{"formula": "ordered W₀.₅Mo₀.₅", "sg": "#65", "xc": "GGA-PBEsol", "density of states within about 0.2 eV of the Fermi level [states/eV per atom]": 0.543, "mean Fermi velocity [10⁵ m/s]": 7.513}
{"formula": "Mo₂Nb₂S₅Se₃", "case": "sheet, +3% biaxial strain in its plane", "xc": "PW91", "density of states within about 0.2 eV of the Fermi level [states/eV per atom]": 0.496}
{"formula": "NiAs-type TiTe", "sg": "P63/mmc", "xc": "AM05", "density of states within about 0.2 eV of the Fermi level [states/eV per atom]": 0.755}
{"formula": "ReMoS₄", "sg": "#160", "xc": "vdW-DF-cx", "density of states within about 0.2 eV of the Fermi level [states/eV per atom]": 0.648}
{"formula": "TiNi", "sg": "#166", "xc": "r²SCAN", "remark": "doubtful: it relaxed to a cell whose proportions differ from the given one's by over 8%", "density of states within about 0.2 eV of the Fermi level [states/eV per atom]": 0.809, "mean Fermi velocity [10⁵ m/s]": 2.160, "energy relative to the CsCl type structure [meV/atom]": 262.8}
{"formula": "BiFeSrBaO₆", "sg": "#216", "xc": "RPBE", "remark": "not the ground state; doubtful", "density of states within about 0.2 eV of the Fermi level [states/eV per atom]": 0.129, "spin polarisation near the Fermi level [%]": -76.36}
{"formula": "CuTi", "sg": "#38", "case": "-3% uniaxial strain along [100]", "xc": "GGA-PBE", "density of states within about 0.2 eV of the Fermi level [states/eV per atom]": 1.045, "energy relative to the unstrained cell [meV/atom]": 4.854, "uniaxial stress, positive in tension [GPa]": -3.461}
{"formula": "VZrN₂", "sg": "#187", "case": "at 7.5 GPa", "xc": "WC", "density of states within about 0.2 eV of the Fermi level [states/eV per atom]": 0.467, "mean Fermi velocity [10⁵ m/s]": 3.175}
{"formula": "MoHfN₂", "sg": "#123", "xc": "revTPSS", "density of states within about 0.2 eV of the Fermi level [states/eV per atom]": 0.629, "mean Fermi velocity [10⁵ m/s]": 5.112}
{"formula": "fcc cobalt metal", "xc": "WC", "density of states within about 0.2 eV of the Fermi level [states/eV per atom]": 1.133, "mean Fermi velocity [10⁵ m/s]": 3.785, "spin polarisation near the Fermi level [%]": -73.26, "largest spin moment on one atom [μB]": 1.672, "shear modulus (Hill average) [GPa]": 109.6, "Young's modulus (Hill average) [GPa]": 286.3, "measured": "Young's modulus 199.7 GPa (β (fcc), 298 K); Co (P63/mmc): shear modulus 75 GPa; Co (cubic close-packed (fcc), nanocrystalline, Fm-3m): ordered moment 1.8 μB (film, 21.6 nm, for Co, 300 K, SQUID magnetometry)"}
{"formula": "Al₂CoRu", "sg": "#139", "xc": "GGA-PBEsol", "density of states within about 0.2 eV of the Fermi level [states/eV per atom]": 0.534}
{"formula": "InTlSe2", "sg": "I4/mcm", "xc": "revPBE+D3(BJ)", "density of states within about 0.2 eV of the Fermi level [states/eV per atom]": 0.293}
{"formula": "MgCu2", "sg": "Fd-3m", "case": "at 5 GPa", "xc": "LAK", "density of states within about 0.2 eV of the Fermi level [states/eV per atom]": 0.408}
{"formula": "CuZr", "sg": "Cm", "case": "+3% biaxial strain in the (010) plane", "xc": "GGA-PBEsol", "density of states within about 0.2 eV of the Fermi level [states/eV per atom]": 1.027, "energy relative to the unstrained cell [meV/atom]": 15.26, "mean in-plane stress, positive in tension [GPa]": 4.444}
{"formula": "Ni₂KSe₂", "sg": "#139", "xc": "WC", "density of states within about 0.2 eV of the Fermi level [states/eV per atom]": 1.069}
{"formula": "Al₂GaLaSb₄", "sg": "#8", "xc": "GGA-PBEsol", "density of states within about 0.2 eV of the Fermi level [states/eV per atom]": 0.086}
{"formula": "TaTiC₂", "sg": "#59", "case": "+4.5% shear strain between [001] and [100]", "xc": "GGA-PBEsol", "density of states within about 0.2 eV of the Fermi level [states/eV per atom]": 0.300, "energy relative to the unstrained cell [meV/atom]": 17.76, "shear stress [GPa]": 11.97}
{"formula": "Pb₃C₂Ge", "sg": "#119", "xc": "revTPSS", "density of states within about 0.2 eV of the Fermi level [states/eV per atom]": 0.247}
{"formula": "Pt₃NiSi₄", "sg": "#6", "case": "+3% biaxial strain in the (100) plane, other dimensions held", "xc": "vdW-DF-C09", "density of states within about 0.2 eV of the Fermi level [states/eV per atom]": 0.318}
{"formula": "SnCa₂Sb", "sg": "#38", "xc": "PBE+D3(BJ)", "density of states within about 0.2 eV of the Fermi level [states/eV per atom]": 0.562, "mean Fermi velocity [10⁵ m/s]": 4.793}
{"formula": "BiV₃Sb", "sg": "#166", "case": "+1% biaxial strain in the (0001) plane", "xc": "GGA-PBEsol", "density of states within about 0.2 eV of the Fermi level [states/eV per atom]": 1.193, "energy relative to the unstrained cell [meV/atom]": 2.338, "mean in-plane stress, positive in tension [GPa]": 1.841}
{"formula": "NaInO", "sg": "#123", "case": "+2.25% biaxial strain in the (110) plane, other dimensions held", "xc": "WC", "density of states within about 0.2 eV of the Fermi level [states/eV per atom]": 0.222}
{"formula": "KSrFe4As4", "sg": "C2/m", "case": "+1% uniaxial strain along [001]", "xc": "LDA", "density of states within about 0.2 eV of the Fermi level [states/eV per atom]": 0.780}
{"formula": "Cd2PbSnS4", "sg": "Cmmm", "xc": "GGA-PBE", "density of states within about 0.2 eV of the Fermi level [states/eV per atom]": 0.169}